* dhcp Pd, biaxially strained by +1% in the (0001) plane: MEAM (force field) frequency of the lowest Γ-point optical mode (negative values denote imaginary frequencies) 64.95 1/cm
* AuGa₂ (#225): WC DOS within ~0.2 eV of E_F 0.327 states/eV per atom, mean magnitude of the group velocity on the Fermi surface 11.23 10⁵ m/s
* KNaH2Se2 (Pm), on the lattice of KNaH2S2: revPBE theoretical E_gap 2.7 eV
* TiPtSiGe (#31): DFT (PBEsol) DOS within ~0.2 eV of E_F 0.415 states/eV per atom
* CsTiOSe (#25): DFT (PBEsol) DOS within ~0.2 eV of E_F 0.501 states/eV per atom, mean magnitude of the group velocity on the Fermi surface 2.007 10⁵ m/s, spin polarisation of the electronic states near the Fermi level 80.81 %, maximum local spin moment 0.639 μB
* Mo4Se3Te5 (Pm), -1% biaxial strain in the (001) plane: DFT-LDA theoretical E_gap 0.7 eV
* BiTaO₄ (#36), under uniaxial strain of +0.75% in the [100] direction: DFT (PBE) theoretical E_gap 2.5 eV [measured: unstrained BiTaO4 (P-1): band gap = 2.77 eV (powder, UV-visible diffuse reflectance)]
* PbGe₂Te₃ (#164), biaxially strained by -0.5% in the (0001) plane: DFT (PBEsol) strain energy per atom 0.383 meV per atom, mean in-plane normal stress in the tension-positive convention -0.420 GPa
* LaSc₂SbO₆ (#155): DFT (PBE) theoretical minimum direct band gap 1.181 eV
* CdAl₂O₄ (#160): MACE-MPA-0 (machine-learned potential) C44 21.09 GPa, ν_H 0.359, polycrystalline P-wave velocity 6.402 km s⁻¹, v_t (polycrystal) 3.001 km s⁻¹, elastic Debye temperature θ_D 448.7 K
* Sr₂ZrNbO₆ (#123), under an applied pressure of 12 GPa: DFT (PBEsol) DOS within ~0.2 eV of E_F 0.192 states/eV per atom
* CsCl-type MgAg: r2SCAN meta-GGA volume per atom 18 A^3/atom [measured: volume = 18.16 Å³/atom (diffraction)]